DFT results

crystal & symmetry & system & theory & cell volume per atom [Å^3/atom] & experimental value \\
\hline
C$_{18}$H$_{10}$Cl$_2$N$_2$O$_4$ & #14 & at 3 GPa & r²SCAN+D3(BJ) & 9 & C18H10Cl2N2O4 (P21/c) at ambient pressure: volume 10.73 Å³/atom (300 K, diffraction) \\